compound & symmetry & measured & method & remark & result \\
\hline
Cu3Pt4Mn & I4/mmm & - & r2SCAN meta-GGA & - & maximum local magnetic moment 3.95 Bohr magnetons; net magnetization 0.00 T; unsigned degree of spin polarisation at EF 0.00 %; energy gain of the FM state over the most stable alternative spin configuration -68 meV per magnetic atom \\
InCrO3 & Pnma & ordered moment = 2.5 μB (for Cr, 1.5 K, neutron powder diffraction) & r2SCAN+U & - & maximum local magnetic moment 2.41 Bohr magnetons; net magnetization 0.00 T; energy gain of the FM state over the most stable alternative spin configuration -17 meV per magnetic atom \\
Fe6SiB2 & Immm & - & r2SCAN meta-GGA & - & maximum local magnetic moment 2.53 Bohr magnetons; net magnetization 1.76 T; unsigned degree of spin polarisation at EF 39 %; energy gain of the FM state over the most stable alternative spin configuration 95 meV per magnetic atom \\
Fe4Bi3GdO12 & Pm & - & r2SCAN+U & the magnetic order is undecided & maximum local magnetic moment 6.86 Bohr magnetons; net magnetization 0.34 T; energy gain of the FM state over the most stable alternative spin configuration -161 meV per magnetic atom \\
NpSmO4 & R-3m & - & r2SCAN meta-GGA & 4f moments left out & maximum local magnetic moment 1.81 Bohr magnetons; net magnetization 0.30 T \\
AlFe & P4/mmm & AlFe (Pm-3m): ordered moment = 0 μB (for Fe) & r2SCAN meta-GGA & - & maximum local magnetic moment 2.46 Bohr magnetons; net magnetization 0.00 T; unsigned degree of spin polarisation at EF 0.00 %; energy gain of the FM state over the most stable alternative spin configuration -111 meV per magnetic atom \\
tau-AlMn & - & AlMn (L1_0, P4/mmm): saturation magnetisation = 0.704 T (298 K); AlMn (τ, P4/mmm): ordered moment = 1.94 μB (for Mn) & r2SCAN meta-GGA & - & maximum local magnetic moment 3.16 Bohr magnetons; net magnetization 0.00 T; unsigned degree of spin polarisation at EF 0.00 %; energy gain of the FM state over the most stable alternative spin configuration -47 meV per magnetic atom \\
VF3 & R-3c & - & HSE06 hybrid DFT & - & maximum local magnetic moment 1.54 Bohr magnetons; net magnetization 0.00 T; energy gain of the FM state over the most stable alternative spin configuration -5 meV per magnetic atom \\
CoY3O6 & Cmc21 & - & r2SCAN meta-GGA & - & maximum local magnetic moment 2.71 Bohr magnetons; net magnetization 0.35 T; energy gain of the FM state over the most stable alternative spin configuration 1 meV per magnetic atom \\
Al2Ga2Mn3 & Cmmm & - & r2SCAN meta-GGA & - & maximum local magnetic moment 3.23 Bohr magnetons; net magnetization 0.38 T; unsigned degree of spin polarisation at EF 1 %; energy gain of the FM state over the most stable alternative spin configuration -36 meV per magnetic atom \\
Mn6SiB2 & Immm & - & r2SCAN meta-GGA & - & maximum local magnetic moment 2.97 Bohr magnetons; net magnetization 0.00 T; unsigned degree of spin polarisation at EF 0.00 %; energy gain of the FM state over the most stable alternative spin configuration -86 meV per magnetic atom \\
CoBaO2 & P3121 & - & r2SCAN+U & - & maximum local magnetic moment 2.38 Bohr magnetons; net magnetization 0.00 T; energy gain of the FM state over the most stable alternative spin configuration -74 meV per magnetic atom \\
FeNi2SbO6 & R3 & - & r2SCAN+U & - & maximum local magnetic moment 3.97 Bohr magnetons; net magnetization 0.00 T; energy gain of the FM state over the most stable alternative spin configuration -29 meV per magnetic atom \\
Ag2F3 & R-3c & - & r2SCAN meta-GGA & - & maximum local magnetic moment 0.32 Bohr magnetons; net magnetization 0.15 T; unsigned degree of spin polarisation at EF 100 %; energy gain of the FM state over the most stable alternative spin configuration 19 meV per magnetic atom \\
CuGd2RbTe4 & Cmcm & - & r2SCAN meta-GGA & - & maximum local magnetic moment 7.02 Bohr magnetons; net magnetization 0.00 T; energy gain of the FM state over the most stable alternative spin configuration -4 meV per magnetic atom \\
MnC4N4H20Te2 & P-1 & - & r2SCAN+rVV10 & - & maximum local magnetic moment 4.23 Bohr magnetons; net magnetization 0.00 T; energy gain of the FM state over the most stable alternative spin configuration -2 meV per magnetic atom \\
cryolite-type CuNa3F6 & P21/c & - & r2SCAN+U & the magnetic order is undecided & maximum local magnetic moment 1.23 Bohr magnetons; net magnetization 0.20 T; energy gain of the FM state over the most stable alternative spin configuration 0.0 meV per magnetic atom \\
Sn4CoGd2 & Pnma & - & r2SCAN meta-GGA & the magnetic order is undecided & maximum local magnetic moment 7.17 Bohr magnetons; net magnetization 0.00 T; unsigned degree of spin polarisation at EF 6 %; energy gain of the FM state over the most stable alternative spin configuration -15 meV per magnetic atom \\
Ni4MnY & F-43m & - & r2SCAN meta-GGA & - & maximum local magnetic moment 4.14 Bohr magnetons; net magnetization 0.80 T; unsigned degree of spin polarisation at EF 73 %; energy gain of the FM state over the most stable alternative spin configuration 29.1 meV per magnetic atom \\
β-FeNaO2 & - & ordered moment = 4.2 μB (β, for Fe, 290 K); FeNaO2 (R-3m): saturation moment per atom = 1.25 μB (in a saturating field, pulsed-field magnetization to 25 T) & r2SCAN+U & - & maximum local magnetic moment 3.70 Bohr magnetons; net magnetization 0.00 T; energy gain of the FM state over the most stable alternative spin configuration -282 meV per magnetic atom \\
CaCoF6 & P-1 & - & r2SCAN+U & the magnetic order is undecided & maximum local magnetic moment 0.90 Bohr magnetons; net magnetization 0.00 T; energy gain of the FM state over the most stable alternative spin configuration 0.0 meV per magnetic atom \\
gamma′-PdFe3N & - & - & r2SCAN meta-GGA & - & maximum local magnetic moment 2.70 Bohr magnetons; net magnetization 1.80 T; unsigned degree of spin polarisation at EF 80 %; energy gain of the FM state over the most stable alternative spin configuration 114.8 meV per magnetic atom \\
Fe5Ge2 & C2/m & - & r2SCAN+rVV10 & - & maximum local magnetic moment 2.71 Bohr magnetons; net magnetization 1.75 T; unsigned degree of spin polarisation at EF 39 %; energy gain of the FM state over the most stable alternative spin configuration 71 meV per magnetic atom \\
LaO3 & Cmcm & - & r2SCAN+rVV10 & - & maximum local magnetic moment 0.33 Bohr magnetons; net magnetization 0.00 T; energy gain of the FM state over the most stable alternative spin configuration -1 meV per magnetic atom \\
Al3RuMn2 & Pmma & - & r2SCAN meta-GGA & - & maximum local magnetic moment 3.05 Bohr magnetons; net magnetization 0.00 T; unsigned degree of spin polarisation at EF 0.00 %; energy gain of the FM state over the most stable alternative spin configuration -51 meV per magnetic atom \\
CuNa2F4 & P21/c & - & r2SCAN+U & the magnetic order is undecided & maximum local magnetic moment 0.80 Bohr magnetons; net magnetization 0.14 T; energy gain of the FM state over the most stable alternative spin configuration 0.0 meV per magnetic atom \\
MgTi4Co5 & P4/mmm & - & r2SCAN meta-GGA & the magnetic order is undecided & maximum local magnetic moment 1.40 Bohr magnetons; net magnetization 0.28 T; unsigned degree of spin polarisation at EF 52 %; energy gain of the FM state over the most stable alternative spin configuration 2 meV per magnetic atom \\
GaMnNi2 & I4/mmm & GaMnNi2 (14M martensite): saturation magnetisation = 0.603 T (nominal composition); GaMnNi2 (tetragonal martensite): ordered moment = 2.83 μB (for Mn, extrapolated to 0 K by fit, polarised neutron scattering) & r2SCAN meta-GGA & - & maximum local magnetic moment 3.62 Bohr magnetons; net magnetization 1.15 T; unsigned degree of spin polarisation at EF 2 %; energy gain of the FM state over the most stable alternative spin configuration 59 meV per magnetic atom \\
B2 MnZn & Pm-3m & Mn0.50Zn0.50 (alloy, β1, CsCl type, Pm-3m): ordered moment = 3.4 μB (for Mn, canted, total Mn moment, neutron diffraction) & r2SCAN meta-GGA & - & maximum local magnetic moment 3.82 Bohr magnetons; net magnetization 0.00 T; unsigned degree of spin polarisation at EF 0.00 %; energy gain of the FM state over the most stable alternative spin configuration -27 meV per magnetic atom \\
CoC5H5O4NS·3H2O & P21 & - & r2SCAN+rVV10 & the magnetic order is undecided & maximum local magnetic moment 2.56 Bohr magnetons; net magnetization 0.15 T; energy gain of the FM state over the most stable alternative spin configuration -1 meV per magnetic atom \\
RuMn3Ta2 & P63/mmc & - & r2SCAN meta-GGA & - & maximum local magnetic moment 2.60 Bohr magnetons; net magnetization 0.00 T; unsigned degree of spin polarisation at EF 0.00 %; energy gain of the FM state over the most stable alternative spin configuration -90 meV per magnetic atom \\
Ni5ScP2 & Immm & - & r2SCAN meta-GGA & the magnetic order is undecided & maximum local magnetic moment 0.30 Bohr magnetons; net magnetization 0.12 T; unsigned degree of spin polarisation at EF 22 %; energy gain of the FM state over the most stable alternative spin configuration 2 meV per magnetic atom \\